First-principles data

Na2SrZnSb2 (No. 31) was studied in HSE, where its computed band gap equals 0.97 eV.
SrPdS2 (No. 63) was studied in r²SCAN, where its atomic volume equals 23.5 Å³ per atom.
Pd2Hg (No. 71) was studied in r²SCAN, where its r2SCAN resistivity of a square wire of width 8 nm at 300 K equals 10.4 μΩ-cm.
RbBr3 (No. 166) was studied in r²SCAN, where its D_calc equals 3.83 g/cc, its energy relative to competing phases equals 35 meV per atom and its E_coh equals 2.21 eV atom⁻¹.
BaMnSn (No. 129) was studied in r²SCAN+rVV10, where its D_calc equals 5.63 g/cc, its E_coh equals 3.60 eV atom⁻¹ and its DOS(E_F) equals 0.085 per eV per atom.
Within r²SCAN, ZrPtAl (No. 189) is found to have an atomic volume of 17.7 Å³ per atom.
HfSe (No. 194) was studied in GGA-PBEsol, where its bulk resistivity at room temperature equals 24.2 μΩ-cm.
P4O7S (No. 1) was studied in r²SCAN+rVV10, where its heat of formation equals -1.71 eV atom⁻¹.
VMnCo3Sn (No. 156) was studied in r²SCAN, where its computed band gap equals 0.00 eV.
BaAsS3 (No. 14) was studied in an independent-particle absorption spectrum (r²SCAN, shifted to HSE06's gap), where its birefringence at a wavelength of 589 nm equals 0.052, its refractive index at 589 nm equals 2.38 and its computed absorption onset relative to the band gap equals 0.09 eV.
Ba2CrS2Br2 (No. 139) was studied in r²SCAN+rVV10, where its atomic volume equals 28.0 Å³ per atom.
Within r²SCAN, AuSbTe (C2/m) is found to have an atomic volume of 26.4 Å³ per atom.
Within r²SCAN+rVV10, LiAs3O4Cl2 (No. 1) is found to have a pressure dependence of the mean index of refraction d⟨n⟩/dP of 31.56 10⁻³ per GPa, a maximum stress-optic coefficient of 20.65 per TPa, a max. AOFM for longitudinal acoustic waves of 53.6 10⁻¹⁵ s³/kg and a max. Brillouin FOM (n⁷p²/ρv) of 1272.4 10⁻⁹ m² s/kg.
KHoTi2O6 (Pmc21) was studied in GGA-PBEsol, where its algebraically smallest principal piezoelectric strain constant under a polar-axis field equals -5.1 pC/N, its maximum thickness-shear mode (TSM) coupling k² equals 33.4 %, its maximum effective transverse piezoelectric coefficient e31,f equals 3.15 C/m2 and its highest thin-film figure of merit for energy harvesting (e31,f²/ε) equals 18.2 GPa.
Zr2CuSb3 (No. 115) was studied in r²SCAN, where its atomic volume equals 22.2 Å³ per atom. In experiments on it, the volume is 22.51 Å³/atom (diffraction).
Within r²SCAN+rVV10, CaMg3Ni2H8 (No. 15) is found to have a smallest principal effective mass of holes of 1.04 m_e, a m_h* along the heaviest direction of 3.71 m_e, a hole DOS mass of 4.34 m_e, a splitting between the top two valence bands at the VBM of 0.37 eV, a minimum energy spacing between the highest and second-highest valence bands near the band edge of 0.00 eV and an energy separation between the VBM and the opposite-spin valence band edge of 0.00 eV.
Sc4N3S (R-3m) was studied in r²SCAN, where its D_calc equals 4.11 g/cc, its energy relative to competing phases equals 27 meV per atom, its E_coh equals 6.32 eV atom⁻¹ and its DOS(E_F) equals 0.16 per eV per atom.
Within r²SCAN+rVV10, BaV2O6 (C2/m) is found to have a total (electronic + ionic) dielectric constant of 28.4. Experiment gives BaV2O6 (orthorhombic, C222) a static permittivity of 11.2 (ceramic, microwave frequency, sintered at 550 °C).
Within r²SCAN, K3Ba5Cu10Te16 (No. 99) (wavelength: 555, thickness: 200) is found to have a CIELAB red–green component of -3, a CIE b* of -10, a chroma C* of 10, a solar absorption efficiency of a flat surface of 58 %, a daylight transmittance at a film thickness of 200 nm of 4 % and a hyperbolic bandwidth of 1.30 eV.
Within r²SCAN+rVV10, PbGeF6 (No. 166) is found to have an atomic volume of 12.5 Å³ per atom.
Li2Si2O5 (No. 37) was studied in HSE06, on the structure from r²SCAN+rVV10, of the electrons alone, at long wavelengths, where its HSE06 refractive index equals 1.541 and its HSE06 birefringence equals 0.013. Experimentally, it has a refractive index of 1.55 (orthorhombic, at 589 nm, middle principal value).
Within r²SCAN+rVV10, NaAgSb2O6 (R3) is found to have a D_calc of 5.94 g/cc, an energy relative to competing phases of 16 meV per atom and an E_coh of 4.20 eV atom⁻¹.
Li4TiB4 (No. 164) was studied in r²SCAN, where its atomic volume equals 12.7 Å³ per atom.
Within GGA-PBEsol, D022 TiAl3 is found to have an electron-phonon resistivity at 300 K along the direction of highest conductivity of 9.69 μΩ-cm, a ratio of the largest to the smallest principal resistivity of 1.08, a Ziman resistivity ρ_e-ph at T = 77 K of 0.71 μΩ-cm, a temperature coefficient of the phonon-limited resistivity at 300 K of 0.42 % per K, a Drude scattering time τ at 300 K of 27.2 fs and a ħω_p (PBEsol) of 4.25 eV.
Within an optimally tuned hybrid (PBE-based), demicheleite-(Cl) (BiSCl) (No. 62) is found to have an optimally tuned short-range exact-exchange fraction of 21.0 % and a spread of the Wannier function used for tuning of 3.55 Å².
LiBF4 (Pnma) was studied in r²SCAN, where its atomic volume equals 10.4 Å³ per atom. In experiments on LiBF4 (P3121), the volume is 12.67 Å³/atom (200 K, diffraction).
CaThB2N2 (No. 38) was studied in r²SCAN, where its atomic volume equals 12.9 Å³ per atom.
Zr5Pb3N (No. 193) was studied in a learned potential, at 300 K with vibrations, on a structure that the potential relaxed and DFT didn't, where its MLIP atomic volume at 300 K with phonon contributions equals 20.21 Å³ per atom.
Within GGA-PBEsol, PdSb5 (No. 164) is found to have an ω_log of 8.2 meV, a London magnetic penetration depth of the defect-free crystal of 36 nm, a coherence length ξ of the defect-free superconductor of 126 nm, a Fermi-surface variation of the superconducting energy gap Δ of 31 % and a twice the first moment of the Eliashberg function α²F(ω) of 99 meV².
Within r²SCAN, LiCuGeS3 (Cmc21) is found to have a heat of formation of -0.70 eV atom⁻¹.
Mg2Cu (Pnma) was studied in DFT-LDA, where its atomic volume equals 18.3 Å³ per atom. In experiments on Mg2Cu (Fddd), the volume is 18.22 Å³/atom (diffraction).
Cd3(BO3)2 (R-3c) was studied in r²SCAN+rVV10, where its m_h* along the heaviest direction equals 43.96 m_e, its splitting between the top two valence bands at the VBM equals 0.01 eV, its minimum energy separation to the next conduction band for states near the CBM equals 2.89 eV, its minimum energy spacing between the highest and second-highest valence bands near the band edge equals 0.00 eV, its absolute CBM offset between spin channels equals 0.00 eV and its energy separation between the VBM and the opposite-spin valence band edge equals 0.00 eV.